Calculated properties

| Formula | Symmetry | Case | measured | Functional | Remark | Result |
|---|---|---|---|---|---|---|
| Mo2 W7 | P-3m1 | - | - | GGA-PBEsol | - | V/N 15.6 Å³ per atom |
| Ge2 N2 O1 | Cmc2_1 | - | volume = 13.68 Å³/atom (diffraction) | r²SCAN+D3(BJ)-ATM | - | V/N 13.7 Å³ per atom |
| ordered Sc0.2Al0.4Ga0.4N | R3m | - | - | DFT-LDA | - | theoretical minimum direct energy gap 2.607 eV |
| Ca2 Ga1 O6 Pt1 | R-3 | at 12 GPa | - | MACE-MPA-0 (machine-learned potential) | - | V/N 11.0 Å³ per atom |
| ScAgCuSn | F-43m | - | - | GGA-PBEsol | - | density of states N(E) averaged over approximately EF ± 0.2 eV 0.321 states/eV per atom; mean magnitude of the group velocity on the Fermi surface 7.533 10⁵ m/s; G_VRH 26.46 GPa; VRH-averaged elastic modulus E 73.17 GPa; second-order elastic constant C11 115.4 GPa; second-order elastic constant C12 98.16 GPa |
| GeS | P3m1 | - | GeS (orthorhombic, Pnma): hole mobility = 70 cm²/(V s) (300 K), hole mobility = 90 cm²/(V s) | PBEsol on HSE06 bands with spin–orbit coupling | - | 300 K electron mobility averaged over x, y and z 96.26 cm²/(V s); in-plane (basal) electron mobility at room temperature 110.2 cm²/(V s); mean electron mobility in the plane of strain at room temperature 110.2 cm²/(V s); orientation-averaged mobility of holes at room temperature 47.80 cm²/(V s); hole drift mobility μp (⊥ c, T = 300 K) 21.07 cm²/(V s); c-axis μp at room temperature 101.3 cm²/(V s) |
| Cu1 Lu1 O2 | P6_3/mmc | - | - | PET-OMat-S+D3(BJ) (machine-learned potential) | without LO-TO splitting | highest Γ-point phonon frequency 738 cm⁻¹ |
| Ba1 Cu1 Sn1 Zn1 | R3m | keeping the BaCuZnAl lattice | - | r²SCAN+SOC | - | density of states N(E) averaged over approximately EF ± 0.2 eV 0.561 states/eV per atom; mean magnitude of the group velocity on the Fermi surface 4.495 10⁵ m/s |
| C1 In1 V2 | P6_3/mmc | - | - | HSE06 hybrid DFT | - | min. optical phonon freq. at Γ (imag. as negative) 71.28 cm⁻¹ |
| Cu1 Ir1 W1 | P4/nmm | - | - | HSE06 hybrid DFT | doubtful: it includes the strain energy of another functional's geometry | ΔEf -0.01 eV atom⁻¹ |
| C1 Hf1 Mo1 N2 Zr1 | Cmcm | at 4 GPa | - | HSE06 hybrid DFT | - | density of states N(E) averaged over approximately EF ± 0.4 eV 0.444 states/eV per atom |
| Cs1 Se2 Y1 | R-3m | keeping the CsLaSe2 lattice | - | HSE06 hybrid DFT | - | theoretical minimum direct energy gap 3.417 eV |